Simulation summary

Calculations on InSc3O6 in R3 with MACE-MPA-0 (machine-learned potential) yield a formation energy of -3.18 eV/atom.
With MACE-MPA-0 (machine-learned potential), we obtain for Y2ScIn2N5 in Immm a formation energy of -0.96 eV/atom.
In experiments on CaSeO4 (phase not stated), the formation enthalpy is -1120 kJ/mol, or -1.935 eV/atom. Calculations on scheelite-type calcium selenate with GGA-PBEsol yield a formation energy of -1.70 eV/atom.
With GGA-PBE, we obtain for Na3LiAl4O8 in C2 a formation energy of -2.58 eV/atom.
Calculations on an atomically thin sheet of ordered Sn0.5Ge0.5Se in P21/m (layer number N = 1) with PET-OMAD-S (machine-learned potential) (remark: doubtful: it includes the strain energy of another functional's geometry) yield a formation energy of -0.24 eV/atom.
With PBE+D3, we obtain for thortveitite-type magnesium pyroarsenate (remark: doubtful: it includes the strain energy of another functional's geometry) a formation energy of -1.73 eV/atom.
As measured, PtCu3 (Pm-3m) has a formation enthalpy of -43.2 kJ/mol. Calculations on Cu3Au-type PtCu3 with GGA-PBEsol (remark: doubtful: it includes the strain energy of another functional's geometry) yield a formation energy of -0.12 eV/atom.
Calculations on Na2InAgH4O4 in I-42m with r²SCAN (remark: doubtful: it includes the strain energy of another functional's geometry) yield a formation energy of -1.01 eV/atom.
Calculations on SnPtS2Se2 in Imm2 with PET-MAD-S 1.6 (machine-learned potential) yield a formation energy of -0.46 eV/atom.
Calculations on SnGeSb2Te5 in Cm with r²SCAN (remark: doubtful: it includes the strain energy of another functional's geometry) yield a formation energy of -0.08 eV/atom.
In the lab, ThPd3 (P63/mmc) shows a formation enthalpy of -344 kJ/mol (give or take 0.033, by high-temperature direct synthesis calorimetry). Calculations on D024 ThPd3 with GGA-PBEsol yield a formation energy of -0.94 eV/atom.
Calculations on an atomically thin sheet of PdTa2S6 with GGA-PBE yield a formation energy of -0.86 eV/atom.
With r2SCAN+SOC, we obtain for NbWSe4 in Cm (remark: doubtful: it includes the strain energy of another functional's geometry) a formation energy of -0.76 eV/atom.
With GGA-PBEsol, we obtain for Li3Ga2AlS6 in C2/m a formation energy of -1.05 eV/atom.
With GGA-PBEsol, we obtain for Cd3Mg3S4Se2 in P3m1 a formation energy of -0.96 eV/atom.
With r²SCAN, we obtain for TaNb3P2N2 in Pm a formation energy of -1.05 eV/atom.
Calculations on MgSnO2 in P21/m with r²SCAN (remark: doubtful: it includes the strain energy of another functional's geometry) yield a formation energy of -2.03 eV/atom.
With GGA-PBE, we obtain for Ta3Nb3HgSn in R3 a formation energy of 0.06 eV/atom.
Calculations on Na2Bi2S3O in Imm2 with MACE-MPA-0 (machine-learned potential) yield a formation energy of -0.84 eV/atom.
With PET-OMat-S (machine-learned potential), we obtain for TaGeSi in P3212 a formation energy of -0.32 eV/atom.
With LDA, we obtain for CsBaI3 in Pnma (remark: doubtful: it includes the strain energy of another functional's geometry) a formation energy of -2.04 eV/atom.
Calculations on ordered Sn0.5Ge0.5O2 in P21/c with r²SCAN (remark: doubtful: it includes the strain energy of another functional's geometry) yield a formation energy of -1.86 eV/atom.
Calculations on calcium magnesium silicide (CaMgSi) in P-6m2 with vdW-DF-C09 (remark: doubtful: it includes the strain energy of another functional's geometry) yield a formation energy of -0.31 eV/atom.
With GGA-PBE, we obtain for Ti2PtPdSi2 in Pmn21 a formation energy of -0.93 eV/atom.